First-principles data

Task: estimate the r²SCAN+U result for NiSO4 (nickel sulfate) (Pnma).
Answer: volume 11.0 Å³/atom
Experiment gives NiSO4 (Cmcm) a volume of 10.68 Å³/atom (diffraction).

Task: estimate the DFT (r2SCAN) result for Ag4CdFe2SnO8 (P1).
Answer: volume 14.9 Å³/atom

Task: estimate the r²SCAN+rVV10 result for YZn3Ga (I4mm) (no spin).
Answer: volume 17.6 Å³/atom

Task: estimate the r²SCAN+rVV10 result for Al3NTe3 (Cm).
Answer: volume 26.4 Å³/atom